Calculated properties

crystal & symmetry & system & theory & remark & result & experiment \\
\hline
BaCaHfZrO6 & I-4 & +0.5% biaxial strain in the (100) plane & mBJ & - & theoretical smallest direct gap 4.940 eV & - \\
BaCaAl7Ga & P2 & +2% biaxial strain in the (010) plane & PBE & - & elastic strain energy 4.961 meV per atom; average of the two in-plane principal stresses (tension taken as positive) 1.821 GPa & - \\
TiAgAl & P3m1 & - & MACE-MPA-0 (machine-learned potential) & without LO-TO splitting & top zone-centre optical mode 255 cm^-1 & - \\
Fe2PtPdNi8 & P2/m & +1% biaxial strain in the (001) plane & PET-OMat-S (machine-learned potential) & - & volume 12.0 Å³/atom & - \\
Pt3Ga2Sn2 & Cm & - & r2SCAN+rVV10 & doubtful: it includes the strain energy of another functional's geometry & enthalpy of formation -0.51 eV/atom & - \\
AgIn & Pm-3m & - & MACE-MPA-0 (machine-learned potential) & - & stiffness matrix element C11 44.82 GPa; stiffness matrix element C12 50.60 GPa; stiffness matrix element C44 8.54 GPa & - \\
Sr6CN2Te & P4/mmm & - & PBE & - & volume 26.8 Å³/atom & - \\
Cd5S4Se & Imm2 & +2.4% uniaxial strain along [001] & PBEsol & - & unit-cell parameter a 4.118 angstrom; b lattice parameter 20.60 angstrom; lattice parameter c 6.020 angstrom; D_calc 5.002 g/cm³; average distance from each atom to its closest neighbor 2.538 angstrom; minimum first-shell distance around Se 2.623 angstrom & - \\
Cd2SeTe & R-3m & - & MACE-MPA-0 (machine-learned potential) & - & volume 26.3 Å³/atom & - \\
AgAlOSe & R3m & - & PBE+D3(BJ) & - & density of states within about 0.2 eV of the Fermi energy 0.296 states/eV per atom; mean magnitude of the group velocity on the Fermi surface 8.026 10⁵ m/s & - \\
IrPt2NiSi4 & Pm & -4.5% biaxial strain in the (001) plane, other dimensions held & PBEsol & - & density of states within about 0.2 eV of the Fermi energy 0.226 states/eV per atom; elastic strain energy 95.63 meV per atom; average of the two in-plane principal stresses (tension taken as positive) -27.22 GPa & - \\
Mo3S4Se2 & - & ultrathin sheet & HSE06@PBE & - & theoretical bandgap energy 2.36 eV & - \\
α-aluminum & - & - & LDA & - & D_calc 2.836 g/cm³; average distance from each atom to its closest neighbor 2.817 angstrom; unit-cell parameter a 3.983 angstrom; average Al-site bond length (12 nearest neighbors) 2.817 angstrom & density 2.7 g/cm³ (cubic, 293 K), a = 4.05 Å (99.5% purity) \\
HfZrCl8 & P2 & at 2 GPa & PBE+rVV10L & - & theoretical bandgap energy 3.35 eV & - \\
InBi & P63mc & - & PET-OMat-S (machine-learned potential) & without LO-TO splitting & top zone-centre optical mode 135 cm^-1 & - \\
Y2Pt8GaAl & Cmmm & on the lattice of Y2Ni8GaAl & PBEsol & - & average distance from each atom to its closest neighbor 2.461 angstrom; average Pt-site bond length (first coordination sphere) 2.444 angstrom & - \\
GaAl2PAs2 & Cm & - & AM05 & - & directional harmonic mean hole mass ⟨1/m_h*⟩⁻¹ 0.228 mₑ & - \\
BiSbSeTe2 & - & ultrathin sheet, +1% biaxial strain in its plane & PBEsol & doubtful & E_vac − E_VBM 5.09 eV & - \\
MnZn4S5 & P3m1 & P3m1 order with 10% unlike pairs & PBE+U & doubtful: it includes the strain energy of another functional's geometry & ΔE relative to the P3m1 ordered structure (20% unlike pairs) -0.195 meV per atom & - \\
Pb6S3SeTe2 & C2/m & -0.5% biaxial strain in the (100) plane & PET-OMAD-S (machine-learned potential) & - & elastic strain energy 0.387 meV per atom; average of the two in-plane principal stresses (tension taken as positive) -0.438 GPa & - \\
Ba2TiSiO6 & Fm-3m & - & HSE06 & - & theoretical smallest direct gap 3.750 eV & - \\
Al4P3As & R3m & - & GFN1-xTB (tight binding) & - & volume 21.5 Å³/atom & - \\
hcp magnesium metal & P63/mmc & at 2 GPa & r2SCAN & - & volume 21.4 Å³/atom & Mg (P63/mmc) at ambient pressure: volume 23.79 Å³/atom (diffraction) \\
tetradymite-type Sb2SeTe2 & - & -1.5% uniaxial strain along [11-20] & PET-MAD-S 1.6+D3(BJ) (machine-learned potential) & - & elastic strain energy 1.119 meV per atom; uniaxial stress (+ tensile, − compressive) -0.769 GPa & - \\